tetragonal BiOBr by vdW-DF-cx -> mean atomic volume 21 Å³ per atom [experimental value: volume = 20.64 Å³/atom (diffraction)]
Cs2Mg3S4 [C222] by HSE -> mean atomic volume 28 Å³ per atom
CoBrF [I2₁2₁2₁] by r2SCAN+U -> mean atomic volume 26 Å³ per atom
MoVLiCl₆ [P312] by r2SCAN+U+rVV10 -> mean atomic volume 22 Å³ per atom
GdLi₃F₆ [P2₁/m] by r2SCAN+rVV10 -> mean atomic volume 11 Å³ per atom
Ni₂K₃O₄ [Cmcm] by r²SCAN -> mean atomic volume 16 Å³ per atom [experimental value: volume = 16.02 Å³/atom (diffraction)]
AlMgLiO₃ [C2/m] by r²SCAN -> mean atomic volume 8 Å³ per atom
TaInO₃ [Pm-3m] by r2SCAN+rVV10 -> mean atomic volume 13 Å³ per atom
CsLuHf2O6 [Cmcm] by r2SCAN+rVV10 -> mean atomic volume 17 Å³ per atom
Fe₃Zn₂Ag₅O₁₀ [C2/m] by PBE+U -> mean atomic volume 13 Å³ per atom
IrOs₈Re [R3m] by r²SCAN -> mean atomic volume 14 Å³ per atom
Pb₈BeMn₈O₃₂B₇ [P1] by r2SCAN+U -> mean atomic volume 12 Å³ per atom
CuTi₂ZrN [Cmcm] by r²SCAN -> mean atomic volume 14 Å³ per atom
V₃Ca₂O₇ [P1] by r2SCAN+U -> mean atomic volume 13 Å³ per atom
CrCsF₄ [Cmcm] by r2SCAN+U -> mean atomic volume 19 Å³ per atom [experimental value: CrCsF4 (P-62m): volume = 17.28 Å³/atom (293 K, diffraction)]
Pb2PuO4 [P4/nmm] by r2SCAN+rVV10 -> mean atomic volume 17 Å³ per atom